PBEsol gives the (1 1 0) face of Ca1 Cu1 La1 Te3 (space group P2_1/m, no. 11) (film thickness 7.7 Å) a surface energy of 0.48 J/m². PBEsol gives a neutral Mo-on-Ti antisite (site 3 of 3) in Mo1 Ti5 Zn4 (space group P4/mmm, no. 123) (40 atoms per supercell, pure elements as reference) a defect formation energy of 0.37 eV. LDA+SOC gives the (001) surface of Rb2CdF4 (space group I4/mmm) (20.7 Å film) an ionization potential of 5.94 eV. HSE06 gives Ga1 N6 Sc5 (space group C2/m, no. 12) a theoretical widest gap near the Fermi level of 1.496 eV and a theoretical gap between filled and empty levels of 1.496 eV. r2SCAN predicts that the (001) surface of Au3Ag2In (space group P2/m) (12.8 Å film) (remark: doubtful: the k-mesh, or the interpolation on it, may be too coarse) has a work function of 4.43 eV. HSE06 predicts that the (101) surface of Mg2GeSe4 (space group I-42m) (10.5 Å film) has an electron affinity of 3.88 eV. r2SCAN predicts that Cr2AgS4 (space group I41/amd) has a density of states within about 0.4 eV of the Fermi level of 0.382 states/eV per atom, a spin polarisation near the Fermi level of 61.39 % and a largest spin moment on one atom of 2.845 μB. HISS+SOC predicts that a P-for-S substitution (next to 3 In and 1 Rh) in In2 Rh1 S4 (space group Imma, no. 74) (1 out of 16) has a density of states within about 0.4 eV of the Fermi level of 0.225 states/eV per atom. AM05 predicts that the (1 0 0) face of Hf1 Sb1 Te1 (space group Immm, no. 71) (film thickness 9.6 Å) (remark: doubtful: it includes the strain energy of another functional's geometry) has a surface energy of 1.19 J/m². MACE-MPA-0 (machine-learned potential) predicts that ordered Ta0.5Nb0.5Rh3 (space group P4/mmm, no. 123) has an energy of mixing from TaRh3 and NbRh3 in the Pm-3m structure of -2.308 meV/atom. r2SCAN predicts that Co2 Rh6 Ru1 (space group Immm, no. 71) (remark: doubtful: it includes the strain energy of another functional's geometry) has an energy of mixing from RuRh8 and RuCo8 in the I4/mmm structure of 81.34 meV/atom. r2SCAN gives Ti5V3C4 (space group Cm) a density of states within about 0.4 eV of the Fermi level of 0.685 states/eV per atom. r2SCAN predicts that the (100) surface of Fe8Ni (space group I4/mmm) (8.4 Å film) has a theoretical band gap of 0.00 eV. PET-OMat-S (machine-learned potential) gives a neutral Al-on-Sc antisite (site 2 of 4) in YSc4AlN6 (space group Pm) (24-atom cell, from the pure elements) a defect formation energy of 2.01 eV. r2SCAN predicts that InSb (space group P42/mnm) has a volume of 37.2 Å³ per atom. Experiment gives InSb (F-43m) a volume of 33.98 Å³/atom (diffraction). HSE06 gives Al3 As5 Ga1 In3 P2 (space group Cm, no. 8) a bulk modulus of 70 GPa.